Simulation summary

Q: What does MACE-MPA-0+D3(BJ) (machine-learned potential) give for Al2Na2OSe3 (space group C2) (remark: without LO-TO splitting)?
A: The highest-frequency Γ mode without LO–TO splitting is 756 cm⁻¹.

Task: estimate the PBEsol result for Ti2TaCu3 (space group P2/m) (on the lattice of Ti2TaAl3).
Answer: average nearest-neighbour interatomic distance 2.772 Å and mean distance between the copper site and the 12 closest atoms 2.826 Å

Q: What does r2SCAN give for wurtzite GaAs (space group P63mc) (ε_biax = +3% in the (11-20) plane)?
A: The E_strain is 19.81 meV atom⁻¹ and the average in-plane stress (tensile positive) is 4.462 GPa.

Task: estimate the r2SCAN result for Ba2BN2I (space group R-3m).
Answer: lowest q = 0 optical phonon frequency ν_opt (minus sign if imaginary) 37.35 cm⁻¹, average κL at room temperature 2.795 W/(m K), κL (⊥ c, 300 K) 3.441 W/(m K), c-axis κ_lat at room temperature 1.505 W/(m K) and average lattice thermal conductivity of the isotopically pure crystal at room temperature 2.802 W/(m K)

Task: estimate the r2SCAN result for AuSrSb (space group P63/mmc).
Answer: crystal density 7.952 g/cc, average nearest-neighbour interatomic distance 2.984 Å, lattice constant a 4.720 Å, unit-cell parameter c 8.796 Å and mean distance between the antimony site and the 3 closest atoms 2.725 Å
In experiments on it, a = 4.677, c = 8.696 Å (single crystal, powder XRD).

Task: estimate the HSE06 result for MoW2NbSi8 (space group Cmmm).
Answer: enthalpy of formation -0.45 eV atom⁻¹

Task: estimate the PBE0 result for Al2GaP3 (space group Imm2).
Answer: theoretical minimum vertical band gap 3.327 eV

Q: What does r2SCAN give for Ba2HfSe4 (space group I4/mmm) (+1.5% biaxial strain in the (001) plane, other dimensions held)?
A: The lowest q = 0 optical phonon frequency ν_opt (minus sign if imaginary) is 25.16 cm⁻¹.

Task: estimate the LDA result for rhombohedral GeTe (uniaxial [1-100] strain of -1%).
Answer: theoretical minimum vertical band gap 0.496 eV

Task: estimate the rev-vdW-DF2 result for SnPb3MgS5 (space group R3m) (remark: doubtful: it includes the strain energy of another functional's geometry).
Answer: enthalpy of formation -0.81 eV atom⁻¹

Q: What does PET-OMAD-S (machine-learned potential) give for GaAlP2 (space group P3m1) (+3.6% shear strain between [1-100] and [0001])?
A: The average κL at room temperature is 41.93 W/(m K), the κL (⊥ c, 300 K) is 45.49 W/(m K), the c-axis κ_lat at room temperature is 34.80 W/(m K) and the average lattice thermal conductivity of the isotopically pure crystal at room temperature is 42.86 W/(m K).

Task: estimate the HSE06 result for LaHg3Al (space group I4mm) (-1% biaxial strain in the (001) plane) (remark: without LO-TO splitting).
Answer: highest-frequency Γ mode without LO–TO splitting 302 cm⁻¹

Task: estimate the PBEsol result for B4NAs2Bi (space group I-4).
Answer: enthalpy of formation 0.31 eV atom⁻¹

Q: What does LDA+SOC give for LiYSe2 (space group P-3m1)?
A: The hole eff. mass (directional harmonic avg.) is 0.396 m_e.

Task: estimate the PBEsol result for LaAg2ZnIn (space group Cmcm).
Answer: atomic volume 22.1 Å^3/atom

Task: estimate the BEEF-vdW result for AuRb2Cl (space group P4/mmm).
Answer: atomic volume 36.3 Å^3/atom

Task: estimate the r2SCAN result for Al2GaN3 (space group I-4m2).
Answer: lowest q = 0 optical phonon frequency ν_opt (minus sign if imaginary) 227.6 cm⁻¹, average κL at room temperature 132.5 W/(m K), κL (⊥ c, 300 K) 156.5 W/(m K) and average lattice thermal conductivity of the isotopically pure crystal at room temperature 139.1 W/(m K)

Q: What does HSE06 give for PdNb (space group P4/mmm)?
A: The N(E) within ~0.2 eV of EF is 0.592 states/eV per atom and the ⟨vF⟩ is 7.320 10⁵ m/s.

Q: What does r2SCAN+rVV10 give for Heusler Co2FeGe?
A: The enthalpy of formation is -0.24 eV atom⁻¹.
As measured, it has a formation enthalpy of -46.39 kJ/mol, or -0.1202 eV/atom (powder, 298 K, high-temperature direct synthesis calorimetry).

Task: estimate the r2SCAN+D3(BJ) result for BaSe3 (space group C2/m).
Answer: theoretical electronic band gap 0.00 eV
When BaSe3 (P-421m) is measured, the band gap is 1.6 eV (powder, optical absorption edge).

Task: estimate the CHGNet 0.3.0+D3(BJ) (machine-learned potential) result for Rb4HClBr2 (space group P2/m).
Answer: lowest q = 0 optical phonon frequency ν_opt (minus sign if imaginary) 35.49 cm⁻¹

Q: What does evGW@r2SCAN give for RbGaAsH (space group P3m1) (on the lattice of RbAlAsH)?
A: The theoretical electronic band gap is 2.24 eV.

Task: estimate the SG4 result for AlP (space group P42/mnm) (ε_biax = -3% in the (100) plane).
Answer: atomic volume 20.5 Å^3/atom

Q: What does PBEsol give for Sn2Pd (space group Fm-3m)?
A: The stiffness matrix element C44 is 20.95 GPa, the direction-averaged Drude plasma frequency is 6.588 eV, the orientation-averaged ρλ product is 11.62 10⁻¹⁶ Ω m², the ν (Hill average) is 0.387, the longitudinal acoustic velocity (polycrystalline average) is 3.799 km s⁻¹ and the transverse acoustic velocity vT in polycrystalline form is 1.629 km s⁻¹.

Q: What does HSE06 give for PtSrO3 (space group Imma) (ε_biax = -2% in the (100) plane)?
A: The theoretical minimum vertical band gap is 1.325 eV, the E_strain is 11.30 meV atom⁻¹ and the average in-plane stress (tensile positive) is -7.558 GPa.

Q: What does PET-OMAD-S (machine-learned potential) give for Cu2InAlS4 (space group I-42m)?
A: The atomic volume is 19.3 Å^3/atom.

Task: estimate the TASK result for Gd2O3 (space group R-3c).
Answer: magnetic moment 2.80 μB per atom

Task: estimate the PBEsol result for Sn5Ge3 (space group P1).
Answer: enthalpy of formation 0.09 eV atom⁻¹

Q: What does r2SCAN+rVV10 give for Ni5ZrAs (space group P4/mmm)?
A: The N(E) within ~0.2 eV of EF is 0.464 states/eV per atom.

Task: estimate the SCAN+rVV10 result for hcp Mg.
Answer: atomic volume 22.4 Å^3/atom
In the lab, it shows a volume of 23.79 Å³/atom (diffraction).

Task: estimate the SG4 result for CsH2N (space group P21/m).
Answer: atomic volume 17.6 Å^3/atom

Q: What does PET-OMAD-S (machine-learned potential) give for Be3MgO4 (space group Cm)?
A: The bulk elastic modulus is 175 GPa.